Computed values

C54 TiSi2, substitutional As impurity at the Si site, under +1% of biaxial strain in the (001) plane, 1 in 24 by MACE-MPA-0 (machine-learned potential) → substitution energy 0.19 eV
Ge7C (space group C2/m), neutral interstitial C, 32-atom cell by LDA → density of states within about 0.4 eV of the Fermi level 0.171 states/eV per atom
TiSi3O8 (space group P3m1) by GGA-PBEsol → lattice constant a 5.377 Å, lattice constant c 8.968 Å, density 1.924 g/cm³, mean distance to the nearest neighbour 1.628 Å, mean distance from Si to its 4 nearest neighbours 1.620 Å
Ni2Al5(100) (space group C2/m), 8.9 Å film by r2SCAN+rVV10 (remark: doubtful: it includes the strain energy of another functional's geometry) → surface energy 1.37 J/m2
ilmenite-type LiNbO3(0001), 4.7 Å film by LDA → ionization energy 6.96 eV
ZrAl3-type MgPd3, substitutional Cd impurity at the Pd site (site 1 of 3), 8.33% Cd by LAK (remark: doubtful) → density of states within about 0.4 eV of the Fermi level 0.457 states/eV per atom
TiO2(010) (space group Pnma), 5.7 Å film by RPBE (remark: doubtful: it includes the strain energy of another functional's geometry) → surface energy 0.11 J/m2; vs expt.: TiO2 (rutile, P42/mnm): mean surface energy = 2.2 J/m² (surface enthalpy)
AlB2-type ZrB2 (space group P6/mmm) by LDA → volume 9.8 Å³/atom; vs expt.: volume = 10.18 Å³/atom (diffraction)